Calculated properties

scandium orthoaluminate (space group R3c), biaxially strained by +3% in the (0001) plane by GW (G0W0@PBEsol) => theoretical lowest direct bandgap 6.745 eV
BiSbTe₃ (space group P2₁/m), biaxially strained by +1% in the (001) plane by vdW-DF-cx (remark: doubtful: the gap is so narrow that the bands may be crossed or inverted) => theoretical lowest direct bandgap 0.103 eV
molybdenum(IV) selenide, 2D slab, in-plane uniaxial ε = +2%, ⊥ shortest lattice translation, other dimensions kept constant by PBE => theoretical lowest direct bandgap 1.340 eV
Ta2O5 (space group Cmmm), -0.75% uniaxial strain along [010] by PBE0@PBE => theoretical lowest direct bandgap 5.167 eV; vs experimental value: unstrained Ta2O5 (Amm2): band gap = 4.0 eV (powder, diffuse reflectance)
Ge7Si (space group C2/m), +0.5% biaxial strain in the (001) plane by HSE06@PBE => theoretical lowest direct bandgap 0.755 eV
cesium strontium bromide (space group Pnma) by PBE0@PBE => theoretical lowest direct bandgap 6.436 eV
AsNbO₄ (space group Pna2₁), +2.4% [001] uniaxial strain by PBE => theoretical lowest direct bandgap 2.847 eV
LaCuNCl (space group R3m) by HSEsol => theoretical lowest direct bandgap 3.397 eV
Cd2MgSe3 (space group P3m1), +4.5% uniaxial strain along [1-100], other dimensions held by r²SCAN0 => theoretical lowest direct bandgap 2.792 eV
TiZrHf₂O₈ (space group Cm) by PBE => theoretical lowest direct bandgap 3.123 eV
As₄S₃Se₃, 2D slab by GLLB-SC => theoretical lowest direct bandgap 1.803 eV
GeSb2Se2Te2, sheet, -1.5% uniaxial strain along a shortest lattice vector by HSE06@PBE => theoretical lowest direct bandgap 1.038 eV